intermetallic Fe₃Co₂ (Fmmm) (+0.75% biaxial strain in the (001) plane) was studied in DFT-PBEsol, where its density of states within about 0.2 eV of the Fermi level equals 1.173 states/eV per atom, its spin polarisation near the Fermi level equals -38.22 %, its largest spin moment on one atom equals 2.415 μB, its energy relative to the unstrained cell equals 1.201 meV/atom and its mean in-plane stress, positive in tension equals 2.564 GPa.
Within DFT-PBEsol, a nanosheet of molybdenum tin sulfide MoSnS₄ is found to have a density of states within about 0.2 eV of the Fermi level of 0.403 states/eV per atom.
Within DFT-r2SCAN, CN₂Nb₂Ta (C2/m) (remark: doubtful: it includes the strain energy of another functional's geometry) is found to have a formation energy of -1.00 eV per atom.
weberite-type O₇TaY₃ (C222₁) was studied in DFT-PBE, where its calculated band gap equals 3.55 eV.
Within PBEsol+SOC, diamond-cubic Ge (Fd-3m) (remark: doubtful) is found to have a density of states within about 0.4 eV of the Fermi level of 0.045 states/eV per atom.
Within HSEsol, a nanosheet of Hf₄S₃Se₃Te₂ is found to have a calculated band gap of 0.00 eV.
Within GW (G0W0@PBE), PbGeO2 (P4mm) is found to have a calculated band gap of 1.45 eV.
gallium phosphide (+1% uniaxial strain along [110]) was studied in PW91, where its hole mass (harmonic mean over directions) equals 0.218 m_e. Experimentally, unstrained GaP (F-43m) has a hole mass of 0.67 m_e (300 K).
AlBNP (P6̄m2) was studied in PBE+D3(BJ), where its volume equals 14.1 Å³ per atom.
Within DFT-PBE, the zirconium tantalum nitride ZrTa₂N₃ (C2/m) is found to have a volume of 11.2 Å³ per atom.
Within DFT-r2SCAN, CN₃Nb₃Ti (P4/mmm) is found to have a lattice constant a of 4.392 Å, a lattice constant c of 4.394 Å, a density of 7.457 g/cm³, a mean distance to the nearest neighbour of 2.196 Å, a shortest distance from Nb to its first shell of neighbours of 2.196 Å and a longest distance from Nb to its first shell of neighbours of 2.197 Å.
AlGaNSb (P3m1) was studied in DFT-r2SCAN (remark: doubtful: differences from other cells or methods may come from unequal k-meshes, smearings or other settings; without LO-TO splitting), where its highest zone-center phonon equals 684 cm⁻¹.
Within DFT-PBE, ZrFe6Ge6 (P6/mmm) (+4.5% shear strain between [1-100] and [11-20]) is found to have a calculated band gap of 0.00 eV.
Within PBE+D4, MgZnF4 (Cmmm) (-2.25% biaxial strain in the (001) plane, other dimensions held) is found to have an energy relative to the unstrained cell of 7.803 meV/atom and a mean in-plane stress, positive in tension of -5.329 GPa.
Within DFT-PBE, the gallium aluminum antimonide Ga₂Al₃Sb₅ (Cm) is found to have a lattice constant a of 14.60 Å, a lattice constant b of 4.408 Å, a lattice constant c of 10.78 Å, a density of 4.565 g/cm³, a mean distance to the nearest neighbour of 2.694 Å and a β of the conventional cell of 119.6 °.
Within PBE+D3(BJ), hexagonal lanthanum oxide (P3̄m1) (-3% biaxial strain in the (0001) plane, other dimensions held) is found to have an electron effective mass of 1.29 electron masses.
sodium hydrosulfide (P2₁/m) (+3.6% shear strain between [001] and [010]) was studied in DFT (LDA), where its energy relative to the unstrained cell equals 0.594 meV/atom and its shear stress equals 0.340 GPa.
Within DFT (LDA), Ti2VWMn4 (R-3m) is found to have a calculated band gap of 0.00 eV.
Within GW (G0W0@PBE), rock-salt MgS (Fm-3m) is found to have a calculated smallest direct gap of 5.258 eV.
GaInO₃ II was studied in DFT-PBEsol, where its volume equals 11.5 Å³ per atom. Experiment gives it a volume of 11.42 Å³/atom (diffraction).
Ag2Ta2P3Cl3 (Amm2) was studied in revPBE, where its calculated band gap equals 0.00 eV.
Within DFT-HSE06, GaScN2 (P3m1) (on the lattice of GaAlN2) is found to have a calculated band gap of 4.52 eV.
intermetallic Co₂NiAl₆ (P3̄m1) was studied in DFT-PBEsol, where its density of states within about 0.2 eV of the Fermi level equals 0.589 states/eV per atom.
the indium gallium phosphide In₃GaP₄ (Pmmm) (at 3 GPa) was studied in DFT-PBEsol, where its lattice constant a equals 3.745 Å, its lattice constant b equals 3.768 Å, its lattice constant c equals 10.76 Å, its density equals 5.884 g/cm³, its mean distance to the nearest neighbour equals 2.676 Å and its shortest distance from P to its first shell of neighbours equals 2.575 Å.
A sheet of WS2 was studied in DFT-PBE, where its ionization energy equals 5.69 eV.
Heusler GeMnPd₂ (+3% biaxial strain in the (001) plane) was studied in DFT (LDA), where its density of states within about 0.2 eV of the Fermi level equals 0.621 states/eV per atom, its mean Fermi velocity equals 4.504 10⁵ m/s, its spin polarisation near the Fermi level equals -19.63 % and its largest spin moment on one atom equals 3.632 μB.
the yttrium indium nitride Y₃InN₄ (I4/mmm) was studied in HSE03, where its calculated band gap equals 1.63 eV.
In5GaSb6 (Pm) (+1.2% uniaxial strain along [010]) was studied in DFT-HSE06 (remark: doubtful: the step to a band edge, which was taken from another method's bands, may not hold here), where its calculated band gap equals 0.26 eV.
A sheet of CdBr2 was studied in DFT-r2SCAN, where its electron affinity equals 3.89 eV.
Within DFT-PBE, Er₈FeGe₂Sb₄ (I4̄2m) is found to have a volume of 24.4 Å³ per atom.
Ti2PN (P4/mmm) (at 3 GPa) was studied in DFT-PBE, where its lattice constant a equals 3.277 Å, its lattice constant c equals 4.652 Å, its density equals 4.678 g/cm³, its mean distance to the nearest neighbour equals 2.317 Å, its shortest distance from Ti to its first shell of neighbours equals 2.317 Å and its longest distance from Ti to its first shell of neighbours equals 2.326 Å.
Within r²SCAN+SOC, a nanosheet of niobium tungsten selenide NbWSe₄ is found to have a density of states within about 0.2 eV of the Fermi level of 0.484 states/eV per atom and a mean in-plane Young's modulus of the sheet of 100.2 N/m.